Simulation summary

Task: estimate the r²SCAN, harmonic result for Fe3Ni3Pt2 (Pmmm).
Answer: r2SCAN wavenumber of the lowest Γ-point optical phonon (negative when imaginary) 94 cm-1, r2SCAN maximum zone-center phonon frequency without the nonanalytic correction 253 cm-1, softest cell-doubling zone-boundary phonon in r2SCAN (imaginary frequencies given as negative) 57 cm-1, r2SCAN most negative phonon frequency (0 if no imaginary modes) 0 cm-1, ω_max (r2SCAN) 273 cm-1 and average phonon frequency (r2SCAN) 179 cm-1

Task: estimate the r²SCAN+rVV10, harmonic result for hexagonal CdTe.
Answer: r2SCAN wavenumber of the lowest Γ-point optical phonon (negative when imaginary) 26 cm-1, r2SCAN maximum zone-center phonon frequency without the nonanalytic correction 147 cm-1, softest cell-doubling zone-boundary phonon in r2SCAN (imaginary frequencies given as negative) 23 cm-1, r2SCAN most negative phonon frequency (0 if no imaginary modes) 0 cm-1, ω_max (r2SCAN) 167 cm-1 and average phonon frequency (r2SCAN) 101 cm-1
In experiments on CdTe (F-43m), the highest zone-centre phonon is 141 cm⁻¹ (Raman scattering).

Q: What does r²SCAN, harmonic give for La6CoIn2 (C2/m)?
A: The r2SCAN wavenumber of the lowest Γ-point optical phonon (negative when imaginary) is -37 cm-1, the r2SCAN maximum zone-center phonon frequency without the nonanalytic correction is 159 cm-1, the softest cell-doubling zone-boundary phonon in r2SCAN (imaginary frequencies given as negative) is 24 cm-1, the r2SCAN most negative phonon frequency (0 if no imaginary modes) is -37 cm-1 and the ω_max (r2SCAN) is 163 cm-1.

Task: estimate the r²SCAN+rVV10, harmonic result for CdSnS (P21/m).
Answer: r2SCAN wavenumber of the lowest Γ-point optical phonon (negative when imaginary) 41 cm-1, r2SCAN maximum zone-center phonon frequency without the nonanalytic correction 247 cm-1, softest cell-doubling zone-boundary phonon in r2SCAN (imaginary frequencies given as negative) 12 cm-1, r2SCAN most negative phonon frequency (0 if no imaginary modes) 0 cm-1, ω_max (r2SCAN) 247 cm-1 and average phonon frequency (r2SCAN) 113 cm-1

Task: estimate the r²SCAN+rVV10, harmonic result for Mg3Ga2S6 (R-3m).
Answer: r2SCAN wavenumber of the lowest Γ-point optical phonon (negative when imaginary) 39 cm-1, r2SCAN maximum zone-center phonon frequency without the nonanalytic correction 473 cm-1, softest cell-doubling zone-boundary phonon in r2SCAN (imaginary frequencies given as negative) 17 cm-1, r2SCAN most negative phonon frequency (0 if no imaginary modes) 0 cm-1, ω_max (r2SCAN) 473 cm-1 and average phonon frequency (r2SCAN) 234 cm-1

Task: estimate the r²SCAN+D4, harmonic result for AlAsO3 (R-3).
Answer: r2SCAN wavenumber of the lowest Γ-point optical phonon (negative when imaginary) 192 cm-1, r2SCAN maximum zone-center phonon frequency without the nonanalytic correction 812 cm-1, softest cell-doubling zone-boundary phonon in r2SCAN (imaginary frequencies given as negative) 24 cm-1, r2SCAN most negative phonon frequency (0 if no imaginary modes) 0 cm-1, ω_max (r2SCAN) 856 cm-1 and average phonon frequency (r2SCAN) 439 cm-1

Task: estimate the r²SCAN, harmonic result for LaIrO4 (P21/c).
Answer: r2SCAN wavenumber of the lowest Γ-point optical phonon (negative when imaginary) 51 cm-1, r2SCAN maximum zone-center phonon frequency without the nonanalytic correction 689 cm-1, softest cell-doubling zone-boundary phonon in r2SCAN (imaginary frequencies given as negative) -23 cm-1, r2SCAN most negative phonon frequency (0 if no imaginary modes) -23 cm-1 and ω_max (r2SCAN) 692 cm-1

Task: estimate the r²SCAN, harmonic result for Sr2AlGe3 (P3m1).
Answer: r2SCAN wavenumber of the lowest Γ-point optical phonon (negative when imaginary) 79 cm-1, r2SCAN maximum zone-center phonon frequency without the nonanalytic correction 373 cm-1, softest cell-doubling zone-boundary phonon in r2SCAN (imaginary frequencies given as negative) 42 cm-1, r2SCAN most negative phonon frequency (0 if no imaginary modes) 0 cm-1, ω_max (r2SCAN) 373 cm-1 and average phonon frequency (r2SCAN) 149 cm-1

Q: What does r²SCAN, harmonic give for CaNi31 (I4/mmm)?
A: The r2SCAN wavenumber of the lowest Γ-point optical phonon (negative when imaginary) is 115 cm-1, the r2SCAN maximum zone-center phonon frequency without the nonanalytic correction is 329 cm-1, the softest cell-doubling zone-boundary phonon in r2SCAN (imaginary frequencies given as negative) is 74 cm-1, the r2SCAN most negative phonon frequency (0 if no imaginary modes) is 0 cm-1, the ω_max (r2SCAN) is 329 cm-1 and the average phonon frequency (r2SCAN) is 201 cm-1.

Q: What does r²SCAN, harmonic give for L21 Pd2HfAl?
A: The r2SCAN wavenumber of the lowest Γ-point optical phonon (negative when imaginary) is 74 cm-1, the r2SCAN maximum zone-center phonon frequency without the nonanalytic correction is 238 cm-1, the softest cell-doubling zone-boundary phonon in r2SCAN (imaginary frequencies given as negative) is 36 cm-1, the r2SCAN most negative phonon frequency (0 if no imaginary modes) is 0 cm-1, the ω_max (r2SCAN) is 266 cm-1 and the average phonon frequency (r2SCAN) is 134 cm-1.

Q: What does r²SCAN+rVV10, harmonic give for InBF4 (Pnma)?
A: The r2SCAN wavenumber of the lowest Γ-point optical phonon (negative when imaginary) is 30 cm-1, the r2SCAN maximum zone-center phonon frequency without the nonanalytic correction is 1133 cm-1, the softest cell-doubling zone-boundary phonon in r2SCAN (imaginary frequencies given as negative) is 20 cm-1, the r2SCAN most negative phonon frequency (0 if no imaginary modes) is 0 cm-1, the ω_max (r2SCAN) is 1142 cm-1 and the average phonon frequency (r2SCAN) is 374 cm-1.

Task: estimate the r²SCAN, harmonic result for AgIr(SO4)2 (C2/m).
Answer: r2SCAN wavenumber of the lowest Γ-point optical phonon (negative when imaginary) -28 cm-1, r2SCAN maximum zone-center phonon frequency without the nonanalytic correction 1283 cm-1, softest cell-doubling zone-boundary phonon in r2SCAN (imaginary frequencies given as negative) -50 cm-1, r2SCAN most negative phonon frequency (0 if no imaginary modes) -50 cm-1 and ω_max (r2SCAN) 1284 cm-1

Task: estimate the r²SCAN, harmonic result for SrCu3Ru4O12 (Im-3).
Answer: r2SCAN wavenumber of the lowest Γ-point optical phonon (negative when imaginary) 139 cm-1, r2SCAN maximum zone-center phonon frequency without the nonanalytic correction 590 cm-1, softest cell-doubling zone-boundary phonon in r2SCAN (imaginary frequencies given as negative) 101 cm-1, r2SCAN most negative phonon frequency (0 if no imaginary modes) 0 cm-1, ω_max (r2SCAN) 615 cm-1 and average phonon frequency (r2SCAN) 352 cm-1

Task: estimate the r²SCAN+D4, harmonic result for hexagonal Bi2Ge2Te5.
Answer: r2SCAN wavenumber of the lowest Γ-point optical phonon (negative when imaginary) -59 cm-1, r2SCAN maximum zone-center phonon frequency without the nonanalytic correction 158 cm-1, softest cell-doubling zone-boundary phonon in r2SCAN (imaginary frequencies given as negative) -51 cm-1, r2SCAN most negative phonon frequency (0 if no imaginary modes) -59 cm-1 and ω_max (r2SCAN) 158 cm-1

Q: What does r²SCAN, harmonic give for Cd2Ta2O7 (Fd-3m)?
A: The r2SCAN wavenumber of the lowest Γ-point optical phonon (negative when imaginary) is 42 cm-1, the r2SCAN maximum zone-center phonon frequency without the nonanalytic correction is 921 cm-1, the softest cell-doubling zone-boundary phonon in r2SCAN (imaginary frequencies given as negative) is 33 cm-1, the r2SCAN most negative phonon frequency (0 if no imaginary modes) is 0 cm-1, the ω_max (r2SCAN) is 927 cm-1 and the average phonon frequency (r2SCAN) is 316 cm-1.

Task: estimate the harmonic phonons (r²SCAN, with PBEsol+U's Born charges) result for NiGe(BO3)2 (R-3).
Answer: r2SCAN wavenumber of the lowest Γ-point optical phonon (negative when imaginary) 238 cm-1, r2SCAN maximum zone-center phonon frequency without the nonanalytic correction 1253 cm-1, softest cell-doubling zone-boundary phonon in r2SCAN (imaginary frequencies given as negative) 120 cm-1, r2SCAN most negative phonon frequency (0 if no imaginary modes) 0 cm-1, ω_max (r2SCAN) 1406 cm-1 and average phonon frequency (r2SCAN) 570 cm-1

Q: What does r²SCAN, harmonic give for WSi (P4/nmm)?
A: The r2SCAN wavenumber of the lowest Γ-point optical phonon (negative when imaginary) is 176 cm-1, the r2SCAN maximum zone-center phonon frequency without the nonanalytic correction is 392 cm-1, the softest cell-doubling zone-boundary phonon in r2SCAN (imaginary frequencies given as negative) is 108 cm-1, the r2SCAN most negative phonon frequency (0 if no imaginary modes) is 0 cm-1, the ω_max (r2SCAN) is 412 cm-1 and the average phonon frequency (r2SCAN) is 249 cm-1.

Q: What does r²SCAN, harmonic give for Hg27S26Br (F-43m)?
A: The r2SCAN wavenumber of the lowest Γ-point optical phonon (negative when imaginary) is 18 cm-1, the r2SCAN maximum zone-center phonon frequency without the nonanalytic correction is 280 cm-1 and the ω_max (r2SCAN) is 294 cm-1.

Q: What does r²SCAN+rVV10, harmonic give for Li6Ba2Mg (C2/m)?
A: The r2SCAN wavenumber of the lowest Γ-point optical phonon (negative when imaginary) is 58 cm-1, the r2SCAN maximum zone-center phonon frequency without the nonanalytic correction is 318 cm-1, the softest cell-doubling zone-boundary phonon in r2SCAN (imaginary frequencies given as negative) is 21 cm-1, the r2SCAN most negative phonon frequency (0 if no imaginary modes) is 0 cm-1, the ω_max (r2SCAN) is 318 cm-1 and the average phonon frequency (r2SCAN) is 164 cm-1.

Q: What does r²SCAN, harmonic give for xenotime-type ScAsO4?
A: The r2SCAN wavenumber of the lowest Γ-point optical phonon (negative when imaginary) is 96 cm-1, the r2SCAN maximum zone-center phonon frequency without the nonanalytic correction is 912 cm-1, the softest cell-doubling zone-boundary phonon in r2SCAN (imaginary frequencies given as negative) is 96 cm-1, the r2SCAN most negative phonon frequency (0 if no imaginary modes) is 0 cm-1, the ω_max (r2SCAN) is 967 cm-1 and the average phonon frequency (r2SCAN) is 414 cm-1.

Task: estimate the r²SCAN, harmonic result for Ni2Si3 (P63/mmc).
Answer: r2SCAN wavenumber of the lowest Γ-point optical phonon (negative when imaginary) 104 cm-1, r2SCAN maximum zone-center phonon frequency without the nonanalytic correction 383 cm-1, softest cell-doubling zone-boundary phonon in r2SCAN (imaginary frequencies given as negative) 62 cm-1, r2SCAN most negative phonon frequency (0 if no imaginary modes) 0 cm-1, ω_max (r2SCAN) 425 cm-1 and average phonon frequency (r2SCAN) 269 cm-1

Q: What does r²SCAN+rVV10, harmonic give for Sr3CuGe2 (Pnma)?
A: The r2SCAN wavenumber of the lowest Γ-point optical phonon (negative when imaginary) is 28 cm-1, the r2SCAN maximum zone-center phonon frequency without the nonanalytic correction is 167 cm-1, the softest cell-doubling zone-boundary phonon in r2SCAN (imaginary frequencies given as negative) is 18 cm-1, the r2SCAN most negative phonon frequency (0 if no imaginary modes) is 0 cm-1, the ω_max (r2SCAN) is 176 cm-1 and the average phonon frequency (r2SCAN) is 112 cm-1.

Q: What does r²SCAN+rVV10, harmonic give for Te2SeO7 (Pmn21)?
A: The r2SCAN wavenumber of the lowest Γ-point optical phonon (negative when imaginary) is 50 cm-1, the r2SCAN maximum zone-center phonon frequency without the nonanalytic correction is 906 cm-1, the softest cell-doubling zone-boundary phonon in r2SCAN (imaginary frequencies given as negative) is 28 cm-1, the r2SCAN most negative phonon frequency (0 if no imaginary modes) is 0 cm-1, the ω_max (r2SCAN) is 933 cm-1 and the average phonon frequency (r2SCAN) is 369 cm-1.

Q: What does r²SCAN, harmonic give for SrTiN2 (P4/nmm)?
A: The r2SCAN wavenumber of the lowest Γ-point optical phonon (negative when imaginary) is 113 cm-1, the r2SCAN maximum zone-center phonon frequency without the nonanalytic correction is 824 cm-1, the softest cell-doubling zone-boundary phonon in r2SCAN (imaginary frequencies given as negative) is 72 cm-1, the r2SCAN most negative phonon frequency (0 if no imaginary modes) is 0 cm-1, the ω_max (r2SCAN) is 848 cm-1 and the average phonon frequency (r2SCAN) is 349 cm-1.